| crystal | space group | method | mean atomic volume [Å³ per atom] | experiment |
|---|---|---|---|---|
| Sr | Im-3m | PET-MAD-S 1.6 (machine-learned potential) | 55.7 | Sr (Fm-3m): volume = 56.32 Å³/atom (diffraction) |
| orthorhombic CoNi2Al3 | Cmmm | MEAM (force field) | 11.9 | - |
| Hf2ZrS6 | P-31m | SevenNet-0+D3(BJ) (machine-learned potential) | 21.6 | - |
| NiZnAl4 | I422 | DFT (PBEsol) | 14.6 | - |
| B1 NaH | - | PBE+D3(BJ) | 13.1 | volume = 14.53 Å³/atom (diffraction) |
| orthorhombic ordered Hg0.4Zn0.6Se0.2Te0.8 | Imm2 | Stillinger-Weber (force field) | 29.2 | - |
| GeSb2Te4 | R3m | rev-vdW-DF2 | 31.2 | - |
| trigonal ordered PtNiGe0.5Si0.5 | P3m1 | DFT (PBEsol) | 13.7 | - |
| monoclinic TaMoSe4 | C2/m | PBE+D3(BJ) | 20.4 | - |
| monoclinic ordered In0.75Ga0.25Te0.5Se0.5 | Cm | PBE+D3(BJ) | 30.9 | - |
| tetragonal ordered Hf0.5Zr0.5O2 | I41/a | r2SCAN+SOC | 11.2 | - |
| PdPt | P4/nmm | PET-OMAD-S (machine-learned potential) | 14.8 | - |
| MgCdSe2 | Pmn21 | DFT (PBEsol) | 27.2 | - |
| orthorhombic V2InB2 | Cmmm | DFT (PBE) | 11.7 | - |
| SnSiGe2 | P-4m2 | GFN1-xTB (tight binding) | 25.2 | - |
| cubic ordered In0.75Ga0.25P | P-43m | DFT (PBEsol) | 24.0 | - |
| monoclinic CoPd2Ni5Si8 | Pm | DFT (PBEsol) | 12.5 | - |
| CdHgTe2 | P3m1 | DFT (PBEsol) | 34.6 | - |
| L12 Fe3Ga | Pm-3m | MACE-MPA-0 (machine-learned potential) | 12.3 | volume = 12.67 Å³/atom (diffraction) |
| triclinic ordered Mg0.4Cd0.4Zn0.2S0.6Se0.4 | P1 | DFT (r2SCAN) | 24.3 | - |
| orthorhombic ordered Zn0.75Cd0.25S0.75Se0.25 | Amm2 | DFT (PBE) | 22.4 | - |
| Cu3Sn | P63/mmc | DFT (PBEsol) | 13.9 | Cu3Sn (Cmcm): volume = 14.27 Å³/atom (293 K, diffraction) |
| KNaSe | F-43m | DFT (r2SCAN) | 32.3 | KNaSe (Pnma): volume = 28.00 Å³/atom (diffraction) |
| CoMn | Pm-3m | MEAM (force field) | 11.4 | - |